Compound	Space group	System	Method	Remark	Result	measured
HfGaAl2	P4/mmm	-	PET-OMat-S (machine-learned potential)	without LO-TO splitting	highest-frequency Γ mode without LO–TO splitting 296 cm⁻¹	-
GaAl5Sb6	Pmm2	-	DFT-r2SCAN	-	transverse sound velocity v_t of the polycrystalline aggregate 2.731 km s⁻¹; Debye temperature (elastic) 292.4 K	-
ScPtZn	I4mm	-	DFT-r2SCAN	-	resistivity–mean free path product in the basal plane 14.38 10⁻¹⁶ Ω m²; out-of-plane (c-axis) ρλ product 30.43 10⁻¹⁶ Ω m²	-
MnHfN2	P3m1	-	SCAN+rVV10	doubtful: a missing or small moment may come from starting with too little spin, or none	density of states within about 0.2 eV of the Fermi energy 0.491 states/eV per atom; mean Fermi velocity ⟨v_F⟩ 3.470 10⁵ m/s	-
Ti3Mo2Rh	P4/mmm	-	DFT-PBEsol	-	compression modulus 196 GPa	-
ordered AgAlSeTe0.5S0.5	P1	pressure: 4 GPa	DFT-r2SCAN	-	average volume per atom 23.3 Å3/atom	-
Ba2Ag2SeTeBr2	P4mm	-	PET-MAD-S 1.6+D3(BJ) (machine-learned potential)	-	Hill shear modulus 15.55 GPa; polycrystalline Young's modulus (Hill) 40.53 GPa; elastic stiffness c11 57.45 GPa; elastic stiffness c12 26.25 GPa; elastic stiffness c13 26.61 GPa; elastic stiffness c33 40.28 GPa	-
silicon diselenide	I-42d	lattice fixed to that of GeSe2	DFT-PBEsol	-	effective mass of electrons 0.50 m₀	-
Heusler ScCu2In	-	-2% biaxial strain parallel to (001)	WC	-	density of states within about 0.2 eV of the Fermi energy 0.372 states/eV per atom; mean Fermi velocity ⟨v_F⟩ 5.841 10⁵ m/s	-
ordered In0.5Ga0.5As0.25P0.75	Pmm2	-	N12	-	average volume per atom 23.0 Å3/atom	-
Ni2CuAl3	Cmmm	-	DFT-HSE06	-	average volume per atom 12.2 Å3/atom	-
LaLu3S4F4	Imm2	-	DD-PBE0+SOC	-	theoretical lowest direct bandgap 3.475 eV	-
TaVGa2	Amm2	+1.6% biaxial strain parallel to (001)	DFT-r2SCAN	-	density of states within about 0.2 eV of the Fermi energy 0.334 states/eV per atom; mean Fermi velocity ⟨v_F⟩ 3.349 10⁵ m/s	-
dibarium nitride	P4/nmm	-	optPBE-vdW	-	lowest zone-center optical phonon frequency (negative if imaginary) 31.18 cm⁻¹	-
Mg2AgGaTe4	I-42m	+4.5% [001] uniaxial strain, lateral dimensions fixed	AM05	without LO-TO splitting	highest-frequency Γ mode without LO–TO splitting 254 cm⁻¹	-
zinc-blende gallium nitride	-	-	DFT-r2SCAN	-	mass per unit volume 6.112 g cm⁻³; ⟨d_NN⟩ 1.948 Å; a 4.498 Å; closest interatomic contact involving gallium 1.948 Å	density 6.02 g/cm³ (zinc blende, 300 K, X-ray density), a = 4.52 Å (cubic, 300 K)
seleninyl fluoride	P1	pressure: 1 GPa	DFT (LDA)	-	lowest zone-center optical phonon frequency (negative if imaginary) 150.7 cm⁻¹	-
ordered Cd0.25Zn0.75O	R3m	-2.4% biaxial strain parallel to (11-20)	DFT (LDA)	doubtful: the gap is so narrow that the bands may be crossed or inverted	theoretical bandgap 0.12 eV	Cd0.25Zn0.75O (alloy, P63mc): band gap 2.46 eV (film, near-band-edge luminescence)
HfMo3SSe5Te2	Pm	-	rVV10	-	average volume per atom 23.1 Å3/atom	-
K2Ag2ThS4	C2/m	+1.6% [100] uniaxial strain, lateral dimensions fixed	DFT-PBEsol	without LO-TO splitting	highest-frequency Γ mode without LO–TO splitting 279 cm⁻¹	-
trigonal barium disilicide	P-3m1	-	DFT-PBEsol	-	compression modulus 57 GPa	BaSi2 (Pnma): bulk modulus 27.94 GPa (powder, high-pressure X-ray diffraction)
VMoC	P31m	-	PET-OMat-S (machine-learned potential)	-	Hill shear modulus 127.4 GPa; polycrystalline Young's modulus (Hill) 329.2 GPa; elastic stiffness c11 422.4 GPa; elastic stiffness c12 178.3 GPa; elastic stiffness c13 191.2 GPa; elastic stiffness c33 407.4 GPa	-
ordered Si0.25Ge0.75O2	P-4	-2.4% biaxial strain parallel to (001)	HSE06+BSE	-	binding energy E_bind of the lowest momentum-direct exciton 1.359 eV; lowest dipole-allowed exciton energy 4.824 eV; BSE refractive index at 589 nm 1.678	-
NbRu	P4/nmm	-	LAK	-	average volume per atom 16.7 Å3/atom	NbRu (P4/mmm): volume 15.21 Å³/atom (diffraction)